DFT results

r²SCAN run on ordered Hg0.2Cd0.8Te (R3m, #160) finished: atomic volume = 35 Å3/atom
r²SCAN run on ScNiBiO (P4/nmm) finished: atomic volume = 17 Å3/atom
r2SCAN+rVV10 run on Sn(SCN)F (Pnma, #62) finished: atomic volume = 19 Å3/atom
r²SCAN run on ScGaN2 (Pna21) finished: atomic volume = 13 Å3/atom
r2SCAN+rVV10 run on (H3O)4HfRuF12 (P-1, #2) finished: atomic volume = 10 Å3/atom
r²SCAN run on La2GeS (R-3m, #166) finished: atomic volume = 29 Å3/atom
HSE run on orthorhombic Gd2TiO5 finished: atomic volume = 14 Å3/atom
r²SCAN run on Y6Bi17TcO36 (P1, #1) finished: atomic volume = 17 Å3/atom
r2SCAN+U run on K2CoV2O7 (P-421m) finished: atomic volume = 17 Å3/atom
r²SCAN run on Gd3Ga2 (P4/mbm, #127) finished: atomic volume = 26 Å3/atom [experiment: Gd3Ga2 (I4/mcm): volume 25.62 Å³/atom (diffraction)]
GGA-PBEsol run on Y6GaS4 (Cmcm, #63) finished: atomic volume = 22 Å3/atom
r²SCAN run on ordered ScSe0.2S0.8 (R-3m, #166) finished: atomic volume = 18 Å3/atom
r2SCAN+rVV10 run on Ag3Sn2 (Cmce, #64) finished: atomic volume = 21 Å3/atom
r2SCAN+U run on BaRu2O8 (C2/m, #12) finished: atomic volume = 16 Å3/atom
r2SCAN+rVV10 run on Ruddlesden–Popper Ba3Sn2O7 finished: atomic volume = 15 Å3/atom
HSE06+D3 run on lithium zinc antimonide (P63mc, #186) finished: atomic volume = 19 Å3/atom
r2SCAN+rVV10 run on Ag24RhP7Te32 (P1) finished: atomic volume = 29 Å3/atom
HSE run on brunogeierite (iron orthogermanate) finished: atomic volume = 11 Å3/atom [experiment: volume 10.63 Å³/atom (diffraction)]
r2SCAN+rVV10 run on orthorhombic distrontium silicide finished: atomic volume = 33 Å3/atom [experiment: volume 33.35 Å³/atom (diffraction)]
r²SCAN run on V2Mo (Fmmm, #69) finished: atomic volume = 14 Å3/atom
r2SCAN+rVV10 run on Ba(O2)2 (C2/c) finished: atomic volume = 14 Å3/atom
r²SCAN run on NdRh2Si2 (I4/mmm, #139) finished: atomic volume = 17 Å3/atom [experiment: volume 16.74 Å³/atom (diffraction)]
r2SCAN+rVV10 run on ZrSnO4 (P2/c, #13) finished: atomic volume = 12 Å3/atom
r2SCANh run on Hg11Cd12FeO24 (C2/m, #12) finished: atomic volume = 15 Å3/atom